Computed values

BiAlO3 [P63/mmc] by r2SCAN meta-GGA => atomic volume 12.8 Å³ per atom
W2Nb3 [#69], -1% (001) biaxial strain by MACE-MPA-0 (machine-learned potential) => atomic volume 17.2 Å³ per atom
Na2CdGe [#216] by PBE+SOC => atomic volume 22.2 Å³ per atom
stannite-type Cu2ZnGeTe4, +2.4% (001) biaxial strain by PBE+D3(BJ) => atomic volume 27.9 Å³ per atom
GdLaAg4Sn4 [#99], +1% (110) biaxial strain by DFT (PBEsol) => atomic volume 23.7 Å³ per atom
MgCdZn2S4 [#156], +1% (0001) biaxial strain by DFT (PBEsol) => atomic volume 21.6 Å³ per atom
NaAlSi [P4/nmm], +0.75% uniaxial strain along [001] by DFT (PBEsol) => atomic volume 20.6 Å³ per atom [measured: unstrained NaAlSi (P4/nmm): volume 21.03 Å³/atom (diffraction)]
HfGeSi2O8 [#47] by r2SCAN meta-GGA => atomic volume 9.5 Å³ per atom
ordered Hf0.5Zr0.5O2 [#88], -2.4% [001] uniaxial strain by PET-OMat-S (machine-learned potential) => atomic volume 11.2 Å³ per atom
LaAgTa2O7 [#119], -1% [110] uniaxial strain by PET-MAD-S 1.6 (machine-learned potential) => atomic volume 14.7 Å³ per atom
rock-salt germanium monosulfide [#225] by TPSS => atomic volume 20.0 Å³ per atom [measured: GeS (Pnma): volume 20.48 Å³/atom (diffraction)]
PdAg7 [#25] by GFN1-xTB (tight binding) => atomic volume 18.5 Å³ per atom
Ru2Rh [Cmcm], -0.8% uniaxial strain along [100] by PET-OMat-S (machine-learned potential) => atomic volume 13.8 Å³ per atom
NbMnFe4 [#187] by DFT (PBE) => atomic volume 12.7 Å³ per atom
WZ aluminum arsenide by revTPSS => atomic volume 23.0 Å³ per atom [measured: AlAs (F-43m): volume 22.67 Å³/atom (diffraction)]
wurtzite Si0.5Ge0.5 [#186] by DFT-LDA => atomic volume 20.6 Å³ per atom
V6OsGe [#200] by MACE-MPA-0 (machine-learned potential) => atomic volume 13.4 Å³ per atom
AlB2-type tungsten diboride by r2SCAN meta-GGA => atomic volume 8.8 Å³ per atom [measured: volume 8.03 Å³/atom (diffraction)]
Sr2HfMnO6 [#123], -3% [001] uniaxial strain by PET-OMat-S (machine-learned potential) (remark: not the ground state) => atomic volume 12.8 Å³ per atom
CrFeZnIn [#99] by DFT (PBE) => atomic volume 15.3 Å³ per atom
InGaAlP3 [Imm2] by MACE-MPA-0+D3(BJ) (machine-learned potential) => atomic volume 22.0 Å³ per atom
HfSi3C2Ge2 [#160] by PET-OMat-S (machine-learned potential) => atomic volume 15.2 Å³ per atom
EuTl2 [P63/mmc] by DFT (PBEsol) => atomic volume 28.5 Å³ per atom [measured: volume 29.14 Å³/atom (diffraction)]
HfNbTi2O8 [#47], -2.4% (001) biaxial strain by DFT (PBEsol) => atomic volume 10.8 Å³ per atom